In experiments on GaTe0.5Se0.5 (alloy, monoclinic, C2/m), the band gap is 1.8 eV (nanostructure, photoluminescence). At the HSE06@PBE level, an ultrathin sheet of rhombohedral ordered GaTe$_{0.5}$Se$_{0.5}$ in R3m, rhombohedral (1 layer thick) shows a computed band gap E$_{g}$ of 1.93 eV.

At the rev-vdW-DF2 level, a (001)-oriented surface of tetragonal Zr$_{2}$ScC$_{3}$ in I4/mmm, tetragonal (6.9 Å thick film) (remark: doubtful: it includes the strain energy of another functional's geometry) shows a γ$_{surf}$ of 1.88 J m-2.

Experiment gives undoped SiC (6H, P63mc) a band gap of 3.0 eV (298 K). At the r²SCAN level, a substitutional Bi impurity at the Si site (site 3 of 5) in trigonal SiC in P3m1, trigonal (1-in-20 replacement) shows a computed maximum bandgap in the neighbourhood of the Fermi energy of 1.961 eV and a computed energy of the lowest unoccupied state relative to the highest occupied state of 0.000 eV.

According to PET-OMat-S (machine-learned potential), a neutral Ti-on-Nb antisite in TiNbCN in P4/mmm (32-atom cell, from the pure elements) has a formation energy E$_{f}$ of -1.22 eV.

According to GGA-PBE, orthorhombic GaAl$_{3}$Sb$_{2}$As$_{2}$ in Fmm2, orthorhombic has an empirical Vickers hardness estimate of 5.051 GPa, a speed of sound (longitudinal, polycrystalline) of 4.877 km s⁻¹, a speed of sound (shear waves, polycrystal) of 2.817 km s⁻¹ and an elastic-constant Debye temperature T$_{D}$ of 311.2 K.

According to GGA-PBE, the (100) surface of HfO2 in Pca21 (10.4 Å film) (remark: doubtful: it includes the strain energy of another functional's geometry) has a γ$_{surf}$ of 1.34 J m-2.

According to GGA-PBE, a neutral Ge-on-Si antisite (site 2 of 3) in Ge5Si3 in P3m1 (32-atom cell, Ge-rich) (remark: doubtful: it includes the strain energy of another functional's geometry) has a formation energy E$_{f}$ of 0.21 eV.

In experiments on ZnS (P63mc), the band gap is 3.91 eV (2H, 2 K, gap at Gamma). At the PBE0@PBE level, hexagonal ZnS shows a computed band gap E$_{g}$ of 4.21 eV.